silver magnesium fluoride (Ag3MgF6) (P2_1/c) by DFT-r2SCAN -> B/G 4.37, compressional wave velocity 4.08 km s⁻¹, shear wave velocity 1.71 km s⁻¹, average speed of sound 1.93 km s⁻¹, Debye temperature T_D 243 K, minimum lattice thermal conductivity κ_min 0.74 W/(m K)
YMn8Fe4 (Cm) by DFT-r2SCAN (remark: metallic, and in good metals electrons carry most of the heat) -> B/G 1.24, compressional wave velocity 5.00 km s⁻¹, shear wave velocity 3.11 km s⁻¹, average speed of sound 3.43 km s⁻¹, Debye temperature T_D 421 K, minimum lattice thermal conductivity κ_min 1.1 W/(m K)
strontium nickel iridium arsenide (SrNiIrAs2) (I-4m2) by DFT-r2SCAN (remark: metallic, and in good metals electrons carry most of the heat) -> B/G 2.70, compressional wave velocity 3.87 km s⁻¹, shear wave velocity 1.93 km s⁻¹, average speed of sound 2.16 km s⁻¹, Debye temperature T_D 240 K, minimum lattice thermal conductivity κ_min 0.60 W/(m K)
copper cobalt telluride (CuCo5Te8) (F-43m) by DFT-r2SCAN (remark: metallic, and in good metals electrons carry most of the heat) -> B/G 2.04, compressional wave velocity 4.02 km s⁻¹, shear wave velocity 2.19 km s⁻¹, average speed of sound 2.44 km s⁻¹, Debye temperature T_D 260 K, minimum lattice thermal conductivity κ_min 0.60 W/(m K)
TlFeC3O4N (P2_13) by DFT-r2SCAN -> B/G 2.67, compressional wave velocity 2.23 km s⁻¹, shear wave velocity 1.11 km s⁻¹, average speed of sound 1.25 km s⁻¹, Debye temperature T_D 144 K, minimum lattice thermal conductivity κ_min 0.37 W/(m K)
zirconium bromide (ZrBr3) (P6_3/mcm) by r2SCAN+rVV10 -> B/G 1.48, compressional wave velocity 2.64 km s⁻¹, shear wave velocity 1.58 km s⁻¹, average speed of sound 1.75 km s⁻¹, Debye temperature T_D 166 K, minimum lattice thermal conductivity κ_min 0.33 W/(m K)
ordered Ba0.5Ca0.5MgGa (P-3m1) by DFT-r2SCAN (remark: metallic, and in good metals electrons carry most of the heat) -> B/G 1.42, compressional wave velocity 4.31 km s⁻¹, shear wave velocity 2.60 km s⁻¹, average speed of sound 2.87 km s⁻¹, Debye temperature T_D 281 K, minimum lattice thermal conductivity κ_min 0.57 W/(m K)
K3CeBi3Se8 (R-3m) by r2SCAN+rVV10 -> B/G 1.69, compressional wave velocity 3.31 km s⁻¹, shear wave velocity 1.90 km s⁻¹, average speed of sound 2.11 km s⁻¹, Debye temperature T_D 199 K, minimum lattice thermal conductivity κ_min 0.39 W/(m K)
Ba4Pt2CuZn intermetallic (P-6m2) by r2SCAN+rVV10 (remark: metallic, and in good metals electrons carry most of the heat) -> B/G 3.27, compressional wave velocity 2.28 km s⁻¹, shear wave velocity 1.06 km s⁻¹, average speed of sound 1.20 km s⁻¹, Debye temperature T_D 107 K, minimum lattice thermal conductivity κ_min 0.22 W/(m K)
Mg4ZrAu5 intermetallic (P4/mmm) by DFT-r2SCAN (remark: metallic, and in good metals electrons carry most of the heat) -> B/G 2.65, compressional wave velocity 3.70 km s⁻¹, shear wave velocity 1.85 km s⁻¹, average speed of sound 2.08 km s⁻¹, Debye temperature T_D 236 K, minimum lattice thermal conductivity κ_min 0.60 W/(m K)
V5Mo3 intermetallic (P4/mmm) by DFT-r2SCAN (remark: metallic, and in good metals electrons carry most of the heat) -> B/G 6.86, compressional wave velocity 5.74 km s⁻¹, shear wave velocity 2.01 km s⁻¹, average speed of sound 2.28 km s⁻¹, Debye temperature T_D 282 K, minimum lattice thermal conductivity κ_min 0.93 W/(m K)
Ti3NiIr2In2Ga (Amm2) by DFT-r2SCAN (remark: metallic, and in good metals electrons carry most of the heat) -> B/G 2.08, compressional wave velocity 5.18 km s⁻¹, shear wave velocity 2.80 km s⁻¹, average speed of sound 3.13 km s⁻¹, Debye temperature T_D 371 K, minimum lattice thermal conductivity κ_min 0.95 W/(m K)
DyCo(CN)6·4H2O (Cmcm) by r2SCAN+rVV10 -> B/G 2.81, compressional wave velocity 5.09 km s⁻¹, shear wave velocity 2.50 km s⁻¹, average speed of sound 2.81 km s⁻¹, Debye temperature T_D 370 K, minimum lattice thermal conductivity κ_min 1.1 W/(m K)
ScIrPtGa intermetallic (Pmmm) by DFT-r2SCAN (remark: metallic, and in good metals electrons carry most of the heat) -> B/G 2.68, compressional wave velocity 4.61 km s⁻¹, shear wave velocity 2.30 km s⁻¹, average speed of sound 2.58 km s⁻¹, Debye temperature T_D 308 K, minimum lattice thermal conductivity κ_min 0.82 W/(m K)
Sc6FeZn5 intermetallic (Immm) by DFT-r2SCAN (remark: metallic, and in good metals electrons carry most of the heat) -> B/G 1.67, compressional wave velocity 5.35 km s⁻¹, shear wave velocity 3.09 km s⁻¹, average speed of sound 3.43 km s⁻¹, Debye temperature T_D 389 K, minimum lattice thermal conductivity κ_min 0.93 W/(m K)
lanthanum aluminum silicide (La4Al3Si) (Pmm2) by DFT-r2SCAN (remark: metallic, and in good metals electrons carry most of the heat) -> B/G 1.81, compressional wave velocity 4.22 km s⁻¹, shear wave velocity 2.38 km s⁻¹, average speed of sound 2.64 km s⁻¹, Debye temperature T_D 257 K, minimum lattice thermal conductivity κ_min 0.53 W/(m K)
BaPdSe2 (Cmcm) by r2SCAN+rVV10 -> B/G 2.12, compressional wave velocity 3.42 km s⁻¹, shear wave velocity 1.84 km s⁻¹, average speed of sound 2.05 km s⁻¹, Debye temperature T_D 201 K, minimum lattice thermal conductivity κ_min 0.43 W/(m K)
samarium chromium carbide (Sm2Cr2C3) (C2/m) by DFT-r2SCAN (remark: metallic, and in good metals electrons carry most of the heat) -> B/G 2.23, compressional wave velocity 5.59 km s⁻¹, shear wave velocity 2.96 km s⁻¹, average speed of sound 3.31 km s⁻¹, Debye temperature T_D 408 K, minimum lattice thermal conductivity κ_min 1.1 W/(m K)
yttrium nickel aluminum germanide (Y4Ni2AlGe4) (C2/m) by DFT-r2SCAN (remark: metallic, and in good metals electrons carry most of the heat) -> B/G 1.54, compressional wave velocity 5.43 km s⁻¹, shear wave velocity 3.20 km s⁻¹, average speed of sound 3.55 km s⁻¹, Debye temperature T_D 394 K, minimum lattice thermal conductivity κ_min 0.92 W/(m K)
SrZnIn3 intermetallic (I4mm) by DFT-r2SCAN (remark: metallic, and in good metals electrons carry most of the heat) -> B/G 1.64, compressional wave velocity 3.65 km s⁻¹, shear wave velocity 2.12 km s⁻¹, average speed of sound 2.35 km s⁻¹, Debye temperature T_D 236 K, minimum lattice thermal conductivity κ_min 0.50 W/(m K)
strontium nickel fluoride (SrNiF6) (R-3m) by r2SCAN+U -> B/G 2.26, compressional wave velocity 4.87 km s⁻¹, shear wave velocity 2.57 km s⁻¹, average speed of sound 2.87 km s⁻¹, Debye temperature T_D 373 K, minimum lattice thermal conductivity κ_min 1.1 W/(m K)
YMnPd6 (P4/mmm) by DFT-r2SCAN (remark: metallic, and in good metals electrons carry most of the heat) -> B/G 3.00, compressional wave velocity 4.57 km s⁻¹, shear wave velocity 2.20 km s⁻¹, average speed of sound 2.47 km s⁻¹, Debye temperature T_D 292 K, minimum lattice thermal conductivity κ_min 0.78 W/(m K)
CsH3P2O6 (P-1) by DFT-r2SCAN -> B/G 2.18, compressional wave velocity 3.39 km s⁻¹, shear wave velocity 1.81 km s⁻¹, average speed of sound 2.02 km s⁻¹, Debye temperature T_D 248 K, minimum lattice thermal conductivity κ_min 0.66 W/(m K)
barium gold zinc germanide (Ba2Au3Zn4Ge) (P-4m2) by DFT-r2SCAN (remark: metallic, and in good metals electrons carry most of the heat) -> B/G 4.06, compressional wave velocity 3.10 km s⁻¹, shear wave velocity 1.34 km s⁻¹, average speed of sound 1.51 km s⁻¹, Debye temperature T_D 159 K, minimum lattice thermal conductivity κ_min 0.40 W/(m K)
copper nickel selenide (CuNi2Se4) (Cmmm) by DFT-r2SCAN (remark: metallic, and in good metals electrons carry most of the heat) -> B/G 2.64, compressional wave velocity 4.43 km s⁻¹, shear wave velocity 2.22 km s⁻¹, average speed of sound 2.49 km s⁻¹, Debye temperature T_D 282 K, minimum lattice thermal conductivity κ_min 0.71 W/(m K)
ZrTi4In (Cmmm) by DFT-r2SCAN (remark: metallic, and in good metals electrons carry most of the heat) -> B/G 2.46, compressional wave velocity 5.16 km s⁻¹, shear wave velocity 2.65 km s⁻¹, average speed of sound 2.97 km s⁻¹, Debye temperature T_D 331 K, minimum lattice thermal conductivity κ_min 0.82 W/(m K)
barium palladium tungsten oxide (BaPdWO6) (P312) by DFT-r2SCAN -> B/G 2.65, compressional wave velocity 4.78 km s⁻¹, shear wave velocity 2.40 km s⁻¹, average speed of sound 2.69 km s⁻¹, Debye temperature T_D 323 K, minimum lattice thermal conductivity κ_min 0.87 W/(m K)
MgInBi intermetallic (Pnma) by r2SCAN+rVV10 (remark: metallic, and in good metals electrons carry most of the heat) -> B/G 4.48, compressional wave velocity 2.65 km s⁻¹, shear wave velocity 1.10 km s⁻¹, average speed of sound 1.24 km s⁻¹, Debye temperature T_D 122 K, minimum lattice thermal conductivity κ_min 0.29 W/(m K)
zirconium nickel arsenide (ZrNiAs) (P-6m2) by DFT-r2SCAN (remark: metallic, and in good metals electrons carry most of the heat) -> B/G 1.97, compressional wave velocity 5.90 km s⁻¹, shear wave velocity 3.25 km s⁻¹, average speed of sound 3.62 km s⁻¹, Debye temperature T_D 428 K, minimum lattice thermal conductivity κ_min 1.1 W/(m K)
TiNb6Pt (Amm2) by DFT-r2SCAN (remark: metallic, and in good metals electrons carry most of the heat) -> B/G 3.36, compressional wave velocity 5.15 km s⁻¹, shear wave velocity 2.38 km s⁻¹, average speed of sound 2.68 km s⁻¹, Debye temperature T_D 309 K, minimum lattice thermal conductivity κ_min 0.83 W/(m K)
VMnCoIr intermetallic (Pmmm) by DFT-r2SCAN (remark: metallic, and in good metals electrons carry most of the heat) -> B/G 2.08, compressional wave velocity 5.63 km s⁻¹, shear wave velocity 3.05 km s⁻¹, average speed of sound 3.40 km s⁻¹, Debye temperature T_D 430 K, minimum lattice thermal conductivity κ_min 1.2 W/(m K)
ThCr2Si2-type BaCo2As2 by DFT-r2SCAN (remark: metallic, and in good metals electrons carry most of the heat) -> B/G 1.66, compressional wave velocity 4.33 km s⁻¹, shear wave velocity 2.50 km s⁻¹, average speed of sound 2.78 km s⁻¹, Debye temperature T_D 306 K, minimum lattice thermal conductivity κ_min 0.71 W/(m K); vs experimental value: Debye temperature = 312 K (tetragonal ThCr2Si2-type, calorimetric, relaxation calorimetry)